First-principles data

We ran DFT (r2SCAN) on the (11-2) Fe7Ge3 surface in C2/m and found that its work function is 4.63 eV. We ran r2SCAN+rVV10 on Sn3SbTe2 in Immm and found that its net moment is 0.00 μB per atom. When the (11-20) HgZnSeS surface in R3m is calculated with DFT (r2SCAN), the surface energy is 0.31 J/m². As measured, Gd2Co7B3 (P6/mmm) has a saturation moment per atom of 0.817 μB. When Gd2Co7B3 in P6/mmm is calculated with DFT (r2SCAN) (remark: the magnetic order is undecided), the largest atomic moment is 7.30 μB, the magnetisation is 0.12 T, the size of the spin polarisation at Fermi level is 53 % and the lead of parallel spins over the best other order is -51 meV per magnetic atom. Experiment gives Al2O3 (R-3c) a thermal conductivity of 30 W/(m K) (300 K). We ran Boltzmann equation in r2SCAN on α-aluminum(III) oxide in R-3c and found that its share of the lattice thermal conductivity that is tunnelling between modes at 300 K by the Boltzmann equation in r2SCAN is 1.71 %, its ratio of the best direction's lattice thermal conductivity to the worst's at 300 K by the Boltzmann equation in r2SCAN is 1.10, its lattice thermal conductivity in r2SCAN at 300 K in the worst direction is 34.64 W/(m K), its mean width of the phonons, as a share of their frequency, at 300 K by the Boltzmann equation in r2SCAN is 0.73 % and its mean lattice thermal conductivity at 300 K by the Boltzmann equation in r2SCAN is 35.81 W/(m K). When Zr2Mo2C3 in R-3m is calculated with DFT (r2SCAN), the ratio of the second-greatest to the greatest of the three principal plasma energies is 1, the share of sunlight that a flat surface absorbs is 45 %, the transmittance of daylight through a film 10 nm thick is 28 %, the plasmonic quality −ε1/ε2 at 633 nm is 0.00, the reflectance at 633 nm is 46 % and the contrast of the reflectance between polarisations at 633 nm is 12 points. When the (211) TaNbCu2Al2 surface in Amm2 is calculated with DFT (r2SCAN), the surface energy is 2.48 J/m². When Ga4GeSb2Te in I-4 is calculated with hybrid DFT (HSE06), the energy of formation is -0.25 eV per atom. When Nb4InC2 in Cmcm is calculated with isotropic Eliashberg theory in r2SCAN, the superconducting temperature by isotropic Eliashberg theory is 2.4 K. We ran DFT (r2SCAN) on the (10-10) dhcp praseodymium surface and found that its surface energy is 0.87 J/m². We ran DFT (r2SCAN) on Ca2UO5 in P21/c and found that its volume is 14.6 Å³ per atom. When TlTbZnTe3 in Cmcm is calculated with r2SCANh (remark: 4f levels left out), the calculated least direct gap is 2.25 eV and the calculated band gap with spin-orbit coupling is 1.95 eV. We ran BSE on r2SCAN on Pb2P2Se6 in P21/c and found that its linear dichroism of the P K edge is 0.13 Mb and its depth of the P K edge's first peak under the conduction band by the Bethe-Salpeter equation is 0.2 eV. We ran DFT (r2SCAN) on Sb2Se2S in R-3m and found that its net moment is 0.00 μB per atom. We ran HSE06, on the structure from r2SCAN+rVV10, of the electrons alone, at long wavelengths on Bi2Se2S in Pnma and found that its birefringence in HSE06 is 0.524 and its refractive index in HSE06 is 3.678. When Hf3ZrO in Cm is calculated with DFT (r2SCAN), the shear modulus is 64 GPa and the Young's modulus is 166 GPa. We ran DFT (r2SCAN) on CdP in Pbca (spin-unpolarized) and found that its density is 5.53 g/cm³ and its cohesive energy is 2.37 eV/atom. We ran DFT (r2SCAN) on the (0001) surface of SrAl2O(BO3)2 in R-3c (remark: perhaps lowered by a distortion) and found that its surface energy is 0.90 J/m². When Cu2MnTe3 in Imm2 is calculated with DFT (r2SCAN), the density is 5.86 g/cm³, the energy above competing phases is 62 meV/atom, the cohesive energy is 3.17 eV/atom and the states at Fermi level is 0.56 per eV per atom. When CaRhO3 in Cmcm is calculated with r2SCAN+DMFT at 600 K (remark: with mostly assumed scattering), the paramagnet's electronic thermal conductivity at 600 K by DMFT is 2.9 W/(m K). We ran DFT (r2SCAN) on the (01-12) strontium monouranate surface in R-3m and found that its surface energy is 0.67 J/m². We ran DFT (r2SCAN) on the (061) Tb2Co2In surface in Cmmm and found that its surface energy is 1.26 J/m². When LiNiCu3 in Cmcm is calculated with DFT (r2SCAN), the ratio of the second-greatest to the greatest of the three principal plasma energies is 0.98, the share of sunlight that a flat surface absorbs is 30 %, the transmittance of daylight through a film 200 nm thick is 0.00 %, the plasmonic quality −ε1/ε2 at 555 nm is 0.70, the reflectance at 555 nm is 66 % and the contrast of the reflectance between polarisations at 555 nm is 2 points. When Y3InS6 in Pnnm is calculated with Boltzmann equation in r2SCAN, the share of the lattice thermal conductivity that is tunnelling between modes at 300 K by the Boltzmann equation in r2SCAN is 23.55 %, the ratio of the lattice thermal conductivity in r2SCAN at 300 K in the best direction to that in the worst is 2.54, the lattice thermal conductivity in r2SCAN at 300 K in the worst direction is 1.03 W/(m K), the mean width of the phonons, as a share of their frequency, in r2SCAN at 300 K is 2.7 % and the mean lattice thermal conductivity at 300 K by the Boltzmann equation in r2SCAN is 1.59 W/(m K). When ZnAl2SnP4 in I-42m is calculated with DFT (r2SCAN), the lattice thermal conductivity in its best direction at 300 K by the Boltzmann equation in r2SCAN is 37.25 W/(m K). When magnesium disulfate in P-1 is calculated with DFT (r2SCAN), the shear modulus is 21 GPa and the Young's modulus is 54 GPa. When Na3Ta12O31 in Pm is calculated with DFT (r2SCAN), the shear modulus is 84 GPa and the Young's modulus is 219 GPa. We ran DFT (r2SCAN) on HfAg in P4/nmm and found that its calculated band gap is 0.00 eV. We ran DFT (r2SCAN) on Ac4N3 in R-3m and found that its density is 9.04 g/cm³, its energy above competing phases is 2 meV/atom, its cohesive energy is 5.17 eV/atom and its states at Fermi level is 0.40 per eV per atom. We ran HSEsol on Ge3Te4 in R-3m and found that its volume is 26.4 Å³ per atom. When ordered Bi2Se1.5S1.5 in Pmc2_1 is calculated with a photodiode's simulation (drift-diffusion, with HSE06's gap and carriers and r2SCAN+rVV10's spectrum), the photodiode bandwidth is 4.65 GHz, the bandwidth-efficiency product is 1.62 GHz, the saturation current density is 8810.6 A/cm² and the quantum efficiency at 940 nm is 35 %. When MgTi3N4 in Cmmm is calculated with DFT (r2SCAN), the root-mean-square Fermi velocity is 5.52 10⁵ m/s, the plasma frequency along a is 5.12 eV, the plasma frequency along b is 4.98 eV and the plasma frequency along c is 5.07 eV.